We ran r²SCAN+U on Rb2PuI2Br4 (C2/m) and found that its volume is 40.6 Å^3/atom.

We ran r²SCAN+rVV10 on Sr$_3$Pt$_2$Bi$_3$ (Cmcm) and found that its volume is 28.2 Å^3/atom.

We ran r²SCAN+rVV10 on CsCeFeSe$_3$ (Cmcm) and found that its volume is 31.0 Å^3/atom.

We ran DFT (r2SCAN) on Ba$_6$Sr$_{12}$Ca (R$\bar{3}$) and found that its volume is 61.1 Å^3/atom.

When Mg$_5$InSn$_6$ (Immm) is calculated with DFT (r2SCAN), the volume is 24.0 Å^3/atom.

When C$_{10}$H$_{12}$O$_2$S$_4$W (P$\bar{1}$) is calculated with r²SCAN+rVV10, the volume is 12.0 Å^3/atom.

We ran r²SCAN+rVV10 on europous iodide (EuI$_2$) (Pnma) and found that its volume is 40.6 Å^3/atom. In experiments on EuI2 (Pnma), the volume is 41.82 Å³/atom (293 K, diffraction).

We ran r²SCAN+rVV10 on CH$_6$N$_2$ (P2$_1$/c) and found that its volume is 7.4 Å^3/atom. In experiments on it, the volume is 8.02 Å³/atom (diffraction).

We ran r²SCAN+U on Sr$_2$MnMoO$_6$ (P1) and found that its volume is 12.4 Å^3/atom. Experiment gives Sr2MnMoO6 (P21/c) a volume of 12.81 Å³/atom (diffraction).

We ran DFT (r2SCAN) on Co21B6Sb2 (Fm-3m) and found that its volume is 10.0 Å^3/atom. Experiment gives it a volume of 10.25 Å³/atom (diffraction).

When Ce$_2$Ni$_4$GeSi$_3$ (P$\bar{4}$m2) is calculated with DFT (r2SCAN), the volume is 15.5 Å^3/atom.

We ran DFT (r2SCAN) on Y$_8$MgC$_4$ (C2/m) and found that its volume is 22.7 Å^3/atom.